When V3Rh in Pm-3n, no. 223 is calculated with LAK, the calculated energy gap is 0.00 eV. Experimentally, it has a band gap of 0 eV (A15, a metal, no gap).
We ran DFT-HSE06 on BaSrZrNbO6 in F-43m, no. 216 (remark: doubtful: it includes the strain energy of another functional's geometry) and found that its ΔHf is -3.11 eV per atom.
When GaAl4BAs6 in Cm, no. 8 is calculated with DFT-PBEsol (remark: without LO-TO splitting), the highest Γ-point phonon frequency is 585 cm-1.
We ran PET-OMat-S (machine-learned potential) on Li3ErBi2 in P-3m1, no. 164 (remark: without LO-TO splitting) and found that its highest Γ-point phonon frequency is 358 cm-1.
We ran r2SCAN-L on Cr3Si-type Mo3Pt and found that its D(E) averaged from about 0.4 eV below to about 0.4 eV above EF is 0.996 states/eV per atom.
When Ta2Nb2CN in P3m1, no. 156 ((11-20)-plane biaxial strain: +2%) is calculated with DFT-HSE06, the D(E) averaged from about 0.2 eV below to about 0.2 eV above EF is 0.323 states/eV per atom, the E(ε) − E(0) is 17.16 meV/atom and the mean in-plane stress (negative in compression) is 10.02 GPa.
We ran DFT-HSE06 on Hf2SnSb3 in P-4m2, no. 115 ((100)-plane biaxial strain: +1.5%) (remark: without LO-TO splitting) and found that its highest Γ-point phonon frequency is 197 cm-1.
When Ag2ZnSiS2Se2 in Fmm2 (on the lattice of Ag2CdSiS2Se2) is calculated with DFT-HSE06, the lowest zone-center optical phonon frequency (negative if imaginary) is 47.52 cm-1.
When SnGeO4 in I-4m2, no. 119 ((001)-plane biaxial strain: -2.4%) is calculated with DFT-PBEsol, the E(ε) − E(0) is 11.12 meV/atom and the mean in-plane stress (negative in compression) is -6.013 GPa.
We ran DFT-PBEsol on NbMoN in P4/nmm, no. 129 ((001)-plane biaxial strain: +2%) and found that its D(E) averaged from about 0.2 eV below to about 0.2 eV above EF is 0.339 states/eV per atom, its E(ε) − E(0) is 19.39 meV/atom and its mean in-plane stress (negative in compression) is 12.02 GPa.
When GeAs4STe6 in P-3m1, no. 164 is calculated with TPSSh, the calculated energy gap is 0.60 eV.
We ran HISS+SOC on Rb2Ca2SbBi in P4mm, no. 99 (+3% [100] uniaxial strain, lateral dimensions fixed) and found that its calculated direct gap Eg,dir is 1.492 eV.
When Nb5Mn in Cmmm, no. 65 is calculated with DFT-PBEsol, the atomic volume is 16.3 Å3/atom.
When Mg5SSeTe3 in R3m is calculated with DFT-r2SCAN (remark: without LO-TO splitting), the highest Γ-point phonon frequency is 370 cm-1.
We ran B3PW91 on zinc-blende InSb in F-43m, no. 216 and found that its calculated energy gap is 0.51 eV. In the lab, it shows a band gap of 0.18 eV (cubic, 300 K).
We ran DFT-r2SCAN on AgNiSn in P4_2/mmc, no. 131 and found that its ΔHf is 0.01 eV per atom.
When purple plague (AuAl2) ((111)-plane biaxial strain: -0.5%) is calculated with SCAN, the atomic volume is 17.7 Å3/atom. When unstrained AuAl2 (Fm-3m) is measured, the volume is 18.00 Å³/atom (diffraction).
When CaAgSeCl in R-3m, no. 166 is calculated with HSE06+D3, the lowest zone-center optical phonon frequency (negative if imaginary) is 46.30 cm-1.
We ran DFT-PBEsol on CaCdSn2P4 in I-4, no. 82 and found that its hole effective mass (harmonic mean over directions) is 0.272 m_0, its Hill-averaged shear modulus GH is 15.50 GPa, its polycrystalline Young's modulus (Hill) is 42.58 GPa, its elastic stiffness constant C11 is 77.19 GPa and its elastic stiffness constant C12 is 50.23 GPa.
We ran DFT-HSE06 on AgInC4N4 in P-43m, no. 215 (at p = 1.5 GPa) and found that its calculated direct gap Eg,dir is 5.715 eV.
We ran rVV10 on Sr2K3TlO4 in Cm, no. 8 and found that its aggregate shear-wave velocity VS is 1.770 km/s and its elastic-constant Debye temperature TD is 210.8 K.
When Ba2Bi2O2Te3 in C2/m, no. 12 is calculated with TPSS (remark: doubtful: it includes the strain energy of another functional's geometry), the ΔHf is -1.46 eV per atom.
When TiNbNi2Zn2 in P-3m1, no. 164 (at p = 5 GPa) is calculated with DFT-HSE06, the lowest zone-center optical phonon frequency (negative if imaginary) is 100.6 cm-1.
When VTa4TiC6 in P-3m1, no. 164 is calculated with r2SCAN+D3(BJ)-ATM, the D(E) averaged from about 0.4 eV below to about 0.4 eV above EF is 0.341 states/eV per atom.
When KNa2BiBr6 in R3 (-0.8% biaxial strain in the (0001) plane) is calculated with HISS, the calculated energy gap is 4.92 eV.
We ran optB88-vdW on HfTiTe4 in P2/m, no. 10 (at p = 6 GPa) and found that its atomic volume is 26.3 Å3/atom.
We ran DFT-HSE06 on Pt2FePd5 in I4/mmm and found that its ΔHf is -0.23 eV per atom.
When SnHfSi2O8 in Cmmm is calculated with LMBJ, the hole effective mass (harmonic mean over directions) is 1.843 m_0.
We ran DFT-r2SCAN on defect chalcopyrite CdGa2S4 and found that its density is 3.946 g/cm³, its ⟨dNN⟩ is 2.322 Å, its unit-cell parameter a is 5.600 Å and its avg. NN distance at the Cd site (4 neighbors) is 2.544 Å. Experiment gives it a density of 4.03 g/cm³ (defect chalcopyrite) and a = 5.577, c = 10.08 Å (defect chalcopyrite, 298 K).
We ran DFT-PBEsol on NiPtCu8 in P4/m, no. 83 ((001)-plane biaxial strain: +1.6%) and found that its lowest zone-center optical phonon frequency (negative if imaginary) is 111.4 cm-1.
When CaCu5 in F-43m, no. 216 is calculated with WC, the D(E) averaged from about 0.2 eV below to about 0.2 eV above EF is 0.509 states/eV per atom.
When Ag2HgGeTe4 in I-42m is calculated with N12, the atomic volume is 31.8 Å3/atom.